Simulation summary

| crystal | space group | system | experiment | functional | remark | result |
|---|---|---|---|---|---|---|
| MnCo7 | P-6m2 | - | - | LDA | doubtful | calculated band gap 0.00 eV |
| Ru3Ir3Co | Cm | spins parallel | - | LDA | - | density of states within about 0.4 eV of the Fermi level 1.063 states/eV per atom; spin polarisation near the Fermi level -5.25 %; largest spin moment on one atom 1.236 μB |
| NbAs | I41md, No. 109 | uniaxially strained by -1.5% along [110] | unstrained NbAs (I41md): volume = 17.39 Å³/atom (diffraction) | BEEF-vdW | - | volume 17.7 Å³/atom |
| FeSn | C2/m | no spin | - | BEEF-vdW | doubtful: it includes the strain energy of another functional's geometry | energy relative to the ferromagnetic start 314.1 meV per Fe atom |